SevenNet-l3i5 (machine-learned potential) run on PdCuIn (No. 156) finished: enthalpy of formation = -0.28 eV/atom
LDA run on hexagonal diamond elemental silicon finished: average volume per atom = 20.0 Å^3/atom [measured: Si (Fd-3m): volume 20.02 Å³/atom (298 K, diffraction)]
GGA-PBEsol run on HfMn6Ge6 (No. 191) finished: average volume per atom = 13.5 Å^3/atom
PBE+D3(BJ) run on ordered WSe1.5Te0.5 (No. 156), +1% (0001) biaxial strain finished: mh* (harmonic average over directions) = 0.881 m0, energy relative to the unstrained structure = 2.646 meV/atom, mean biaxial stress (tension positive) = 2.057 GPa
HSE03 run on BiScSeTe2, two-dimensional (2D) nanosheet (remark: doubtful) finished: E_vac − E_CBM = 4.85 eV
GFN1-xTB (tight binding) run on Ag5FBr4 (No. 139) finished: average volume per atom = 24.6 Å^3/atom
LDA run on W3AlC2 (No. 194), +0.75% (0001) biaxial strain finished: average volume per atom = 12.2 Å^3/atom
vdW-DF-cx run on LaIr3 (No. 166) finished: average volume per atom = 18.3 Å^3/atom